Formula & Space group & Method & Cell volume per atom [Å3/atom] & experiment \\
\hline
SnRhSr$_2$ & Amm2, No. 38 & DFT (r2SCAN) & 31 & - \\
PaThCN & P4/mmm, No. 123 & DFT (r2SCAN) & 17 & - \\
Zr$_3$Li$_2$N$_4$ & P$\bar{3}$m1, No. 164 & DFT (r2SCAN) & 13 & - \\
LiMgInTe3 & P1 & HSEsol & 33 & - \\
Zn$_3$Be & P6$_3$/mmc, No. 194 & r2SCAN+rVV10 & 12 & - \\
AlCd$_2$AsCl$_4$ & I4$_1$/a, No. 88 & r2SCAN+rVV10 & 26 & - \\
TiNi4Cd & F-43m & DFT (r2SCAN) & 13 & - \\
Al$_9$O & P3m1, No. 156 & r2SCAN+rVV10 & 15 & - \\
Y3O3(OH)Se & C2 & optB86b-vdW & 15 & - \\
La$_2$Pb$_2$O$_7$ & Fd$\bar{3}$m, No. 227 & r2SCAN+rVV10 & 15 & - \\
Ni3P & I-4 & DFT (r2SCAN) & 11 & volume = 10.98 Å³/atom (diffraction) \\
Hf2Ta2C3As & P63/mmc & DFT (PBEsol) & 13 & - \\
Nb$_{16}$N$_{17}$ & I$\bar{4}$m2, No. 119 & DFT (r2SCAN) & 11 & - \\
Sn4B2O11 & P2/c & DFT (r2SCAN) & 11 & - \\
Fe$_2$Ba$_2$As$_4$O$_{11}$ & I4/mcm, No. 140 & r2SCAN+U & 16 & - \\
Sc$_2$Sr$_2$O$_5$ & Cmcm, No. 63 & PBE0 & 14 & - \\
Bi$_{16}$Cu$_4$Ni$_{14}$Mg$_5$Li$_6$ & R$\bar{3}$m, No. 166 & r2SCAN+rVV10 & 19 & - \\
PdBaGe & P2$_1$3, No. 198 & DFT (r2SCAN) & 26 & - \\
Ga$_2$Mg$_5$Se$_8$ & P2, No. 3 & DFT (r2SCAN) & 26 & - \\
Sn$_{15}$MoGe$_{16}$Si$_{31}$Br & P1, No. 1 & DFT (r2SCAN) & 24 & - \\
L12 TiAl3 & Pm-3m & DFT (PBEsol) & 15 & - \\
Co$_2$Y$_3$B$_2$N$_3$ & I4/mmm, No. 139 & DFT (r2SCAN) & 12 & - \\
Y2O2S & P63/mmc & DFT (r2SCAN) & 16 & - \\
Sr2CoNbO6 & Fm-3m & r2SCAN+U & 12 & - \\
Ra$_2$N & P6$_3$mc, No. 186 & r2SCAN+rVV10 & 38 & - \\
Re$_2$WBa$_2$O$_{12}$ & C2/c, No. 15 & DFT (r2SCAN) & 18 & - \\
HgCu$_2$SiTe$_2$Se$_2$ & C2, No. 5 & r2SCAN+rVV10 & 25 & - \\
Al$_3$Cu$_2$Gd$_3$O$_{12}$ & Ia$\bar{3}$d, No. 230 & r2SCAN+U & 11 & - \\
ZnNi$_4$Y & P6$_2$22, No. 180 & DFT (r2SCAN) & 14 & - \\
rock-salt PbS & - & rev-vdW-DF2 & 27 & volume = 25.86 Å³/atom (120 K, diffraction) \\
RhZrAs & P6$_3$mc, No. 186 & DFT (r2SCAN) & 18 & - \\
Sc$_{24}$K$_{13}$S$_{40}$ & Cm, No. 8 & r2SCAN+rVV10 & 22 & - \\